Crystal  Space group  Method  Remark  Maximum on-site magnetic moment [μ_B]  μ0M [T]  FM stabilisation energy against the most favourable competing order [meV per magnetic atom]  lab value
Sr7GdMn8Se8O48  P1  r2SCAN+U  the magnetic order is undecided  6.78  0.18  -1  -
CuV2O6  Cmce  r2SCAN+rVV10  -  0.61  0.00  -26  CuV2O6 (triclinic, P-1): ordered moment = 0.72 μB (for Cu, 0 K, powder neutron diffraction with NMR extrapolation)